Calculated properties

PBEsol predicts that InPb2VO6 (#38) (remark: doubtful: it includes the strain energy of another functional's geometry) has a formation energy of -1.7 eV atom⁻¹. PBEsol predicts that RbCd4P3 (#166) has a formation energy of -0.2 eV atom⁻¹. MACE-MPA-0 (machine-learned potential) predicts that Hf4AuCu (#12) (-1% (001) biaxial strain) has an atomic volume of 19 Å^3/atom. optB88-vdW gives CoCuGeSi (#26) (uniaxial strain ε = -2.4% along [010]) a density of states within about 0.2 eV of the Fermi energy of 0.300 states/eV per atom. PBE predicts that Tb7Ni4Sn13 (#83) has a lattice parameter a of 11.23 Å and a unit-cell edge length c of 4.478 Å. PET-MAD-S 1.6 (machine-learned potential) gives InGa3Al2N6 (P3m1) a formation energy of -0.9 eV atom⁻¹. PBEsol gives Mo2Co (#225) a density of states within about 0.2 eV of the Fermi energy of 1.303 states/eV per atom and a Fermi velocity averaged over the Fermi surface of 3.353 10⁵ m/s. PBEsol gives CoCu (#156) a c-axis unscreened plasma energy of 5.432 eV, a ⟨ρλ⟩ (orientational average) of 7.910 10⁻¹⁶ Ω m², a ρλ perpendicular to the c-axis of 6.737 10⁻¹⁶ Ω m² and a ρ × λ parallel to the c axis of 12.13 10⁻¹⁶ Ω m². CHGNet 0.3.0+D3(BJ) (machine-learned potential) predicts that Cs2ScAgCl6 (#123) (P4/mmm chemical order, 67% hetero-pairs) has an atomic volume of 29 Å^3/atom. MACE-MPA-0 (machine-learned potential) gives Cu4GeSiO8 (#82) a formation energy of -1.3 eV atom⁻¹. r²SCAN gives Cd5Se4Te (I-4m2) a crystallographic density D_x of 5.546 g/cm3, an average nearest-neighbour interatomic distance of 2.681 Å, a lattice parameter a of 4.410 Å, a unit-cell edge length c of 30.95 Å and a Cd-site bond length averaged over the 4 nearest neighbours of 2.695 Å. r²SCAN predicts that a freestanding sheet of Hf2TeSeS2 (ε_biax = +0.5% in plane) has an electron effective mass m* of 0.43 mₑ. PBEsol gives MgZn3O4 (#156) (-3.6% (0001) biaxial strain) a strain energy E_s of 21.96 meV atom⁻¹ and an average in-plane stress (tensile positive) of -8.259 GPa. rVV10+SOC gives ThAu (#63) (+1% (001) biaxial strain) a density of states within about 0.2 eV of the Fermi energy of 1.097 states/eV per atom and a Fermi velocity averaged over the Fermi surface of 2.988 10⁵ m/s. MACE-MPA-0 (machine-learned potential) predicts that Mg3HgSeSTe2 (#156) has a bulk modulus of 39 GPa. r²SCAN predicts that Th2SbN2 (#139) has a lattice parameter a of 4.051 Å, a unit-cell edge length c of 13.90 Å, a crystallographic density D_x of 8.938 g/cm3, an average nearest-neighbour interatomic distance of 2.603 Å, a minimum first-shell distance around Sb of 3.684 Å and a maximum first-shell bond length around antimony of 4.051 Å. When it is measured, a = 4.049, c = 13.57 Å (X-ray diffraction) and the density is 9.17 g/cm³ (U2N2Sb type, X-ray density). GW (G0W0@PBEsol) predicts that tetragonal BiOCl (P4/nmm) (at 6 GPa) has a theoretical energy band gap of 3.7 eV. Experimentally, BiOCl (P4/nmm) at ambient pressure has a band gap of 3.19 eV. PBE predicts that rock-salt NbC (Fm-3m) has an atomic volume of 11 Å^3/atom. As measured, it has a volume of 11.16 Å³/atom (diffraction). PBE+D3(BJ) predicts that VMoSe3S (#156) has a formation energy of -0.8 eV atom⁻¹. PBEsol gives O3-NaScO2 (+1.5% (0001) biaxial strain) a theoretical min. direct gap of 4.604 eV. PBE+D3(BJ) gives NbW3S8 (P-6m2) (-2% uniaxial strain along [0001]) a lattice parameter a of 3.191 Å, a unit-cell edge length c of 23.61 Å, a crystallographic density D_x of 7.188 g/cm3, an average nearest-neighbour interatomic distance of 2.419 Å, a minimum first-shell distance around W of 2.411 Å and a maximum first-shell bond length around tungsten of 2.412 Å. r²SCAN predicts that a freestanding sheet of MoS2 has a work function φ of 6.0 eV. PBE gives Ba2ZnGeO5 (#25) a formation energy of -2.0 eV atom⁻¹. PET-OMat-S (machine-learned potential) gives AuNiPdSn (P3m1) (-2% biaxial strain in the (11-20) plane) an atomic volume of 18 Å^3/atom.